DFT results

Compound  Symmetry  System  experiment  Theory  Theoretical band gap [eV]
Li14Si3O13  P-1, No. 2  -  -  hybrid DFT (HSE06)  6.70
HgBr2  Cmc21  -  band gap = 3.5 eV  hybrid DFT (HSE06)  3.31
LiScAs  P63/mmc, No. 194  -  -  DFT (r2SCAN)  0.00
CuAlSe2  Pmc21  -  CuAlSe2 (chalcopyrite, I-42d): band gap = 2.67 eV  hybrid DFT (HSE06)  2.03
KNa(NO3)2  Cc, No. 9  -  -  r²SCANh  5.00
Rb2PdP2  Cmcm  -  -  DFT-PBE  1.13
TlYTe2  R-3m  -  -  r²SCAN+rVV10  0.77
Li12O5(O2)  Cmmm, No. 65  -  -  hybrid DFT (HSE06)  5.81
lithium magnesium germanate  Pmn21, No. 31  start: r²SCAN  band gap = 5.47 eV (orthorhombic Pmn2_1, powder, 300 K, diffuse reflectance spectroscopy)  GW (G0W0 from r²SCAN)  7.21
lithium platinate  C2/m, No. 12  -  band gap = 2.3 eV (UV-visible reflectance)  hybrid DFT (HSE06)  3.74
BiB2O3F3  Cm, No. 8  -  -  hybrid DFT (HSE06)  5.50
Fe2NiRh4Sn  I4/mmm, No. 139  -  -  DFT (r2SCAN)  0.00